Computed values

| Crystal | Space group | Case | measured | Method | Remark | Result |
|---|---|---|---|---|---|---|
| Cl6 Sn1 Zn1 | R-3 | on the lattice of CdSnCl6 | - | hybrid DFT (HSE06) | - | calculated smallest valence-to-conduction band gap at the same k-point 2.895 eV |
| AgCuHgSnS4 | I-4 | - | - | MACE-MPA-0 (machine-learned potential) | - | arithmetic mean of the Voigt and Reuss shear moduli 16.54 GPa; E_Hill 44.98 GPa; c11 65.66 GPa; c12 50.90 GPa; c13 45.96 GPa; c33 63.64 GPa |
| 2H-VSe2 | P6_3/mmc | - | - | r2SCAN+D3(BJ)+SOC | - | maximum site-projected spin moment 1.120 μB; largest orbital moment magnitude on any atom 0.008 μB |
| Br1 Cl1 I1 La1 | Pm | +3.38% shear strain between [100] and [010] | - | SevenNet-l3i5 (machine-learned potential) | without LO-TO splitting | ω_max(Γ) 196 cm^-1 |
| Al1 Ga2 N4 Sc1 | P3m1 | - | - | PET-OMat-S (machine-learned potential) | - | lowest zone-center optical phonon frequency (negative if imaginary) 90.77 cm^-1 |
| Ga5 P3 Se3 | Pmm2 | - | - | SCAN+rVV10 | - | volume per atom 22 Å3/atom |
| Ga2 Te3 | I4_1md | -1.5% biaxial strain in the (001) plane | unstrained Ga2 Te3 (F-43m): band gap = 1.1 eV (298 K) | rev-vdW-DF2 | - | calculated electronic band gap 0.9 eV |
| As6 In7 P1 | R3m | +2% uniaxial strain along [11-20], other dimensions held | - | r2SCAN+D3(BJ)-ATM | doubtful: the gap is so narrow that the bands may be crossed or inverted | calculated electronic band gap 0.1 eV |
| Co1 Pt3 | I4/mmm | - | Co1 Pt3 (Pm-3m): volume = 14.06 Å³/atom (diffraction) | EAM (force field) | - | volume per atom 14 Å3/atom |
| HfRu2B2 | I4/mmm | at 8 GPa | - | PET-MAD-S 1.6 (machine-learned potential) | - | lowest zone-center optical phonon frequency (negative if imaginary) 116.1 cm^-1 |
| Ba2ZrTiO6 | Fm-3m | -0.75% uniaxial strain along [111] | - | DFT-PBEsol | - | ε(0) 108 |
| BaSr2Al4O9 | R-3m | - | - | DFT-PBEsol | - | lowest zone-center optical phonon frequency (negative if imaginary) -92.65 cm^-1; ε∞ (isotropic average) 3.887; isotropically averaged refractive index n(λ → ∞) 1.972; birefringence Δn (ne − no) 0.012 |
| α-Ta2C | P-3m1 | +1.6% biaxial strain in the (11-20) plane | unstrained Ta2C (P-3m1): volume = 13.77 Å³/atom (293 K, diffraction) | MACE-MPA-0 (machine-learned potential) | - | volume per atom 14 Å3/atom |
| N5 Ta1 Ti2 W2 | P3m1 | - | - | hybrid DFT (HSE06) | doubtful: it includes the strain energy of another functional's geometry | ΔEf -0.9 eV/atom |
| PbSn4SeTe4 | I4mm | +2% biaxial strain in the (100) plane | - | DFT-PBEsol | without LO-TO splitting | ω_max(Γ) 130 cm^-1 |
| BeMgSi2P4 | I-4 | - | - | DFT (r2SCAN) | - | ΔEf -0.4 eV/atom |
| Ru1 Ta1 Ti2 | P4/mmm | on the lattice of ZrTi2Ru | - | DFT (r2SCAN) | - | phonon resistivity ρph perpendicular to c at T = 300 K 34.63 μΩ cm; ρph(300 K) along c 62.62 μΩ cm; electron-phonon coupling constant λ 0.745; conduction-electron mean free path at 300 K 3.202 nm |
| Ag1 Au1 In3 Sn1 | Pmm2 | at 3 GPa | - | PET-MAD-S 1.6 (machine-learned potential) | - | volume per atom 23 Å3/atom |
| Mg3RhCu2 | P4/mmm | - | - | DFT (r2SCAN) | - | volume per atom 15 Å3/atom |
| Co1 In1 Pt1 Sc1 | F-43m | - | - | GAM | - | ΔEf -0.5 eV/atom |
| Cd1 Co1 Se4 Sn1 | I-4 | - | - | DFT (LDA) | not the ground state | magnetization M 0.4 μB per atom |
| Pb1 Sn1 Sr1 Te3 | Imm2 | - | - | DFT-PBEsol | - | lowest zone-center optical phonon frequency (negative if imaginary) 17.88 cm^-1 |
| Ca1 Cd1 Pt2 Sr1 | Imm2 | - | - | hybrid DFT (HSE06) | - | electronic density of states near the Fermi level (within about 0.2 eV) 0.344 states/eV per atom; arithmetic mean of the Voigt and Reuss shear moduli 29.17 GPa; E_Hill 76.86 GPa; Poisson's ratio (Voigt–Reuss–Hill average) 0.317; longitudinal sound speed in the polycrystalline material 3.525 km/s; transverse wave speed cT in a polycrystalline solid 1.824 km/s |
| Al5 As6 Ga1 | Pmm2 | - | - | hybrid DFT (HSE06) | - | calculated smallest valence-to-conduction band gap at the same k-point 2.112 eV |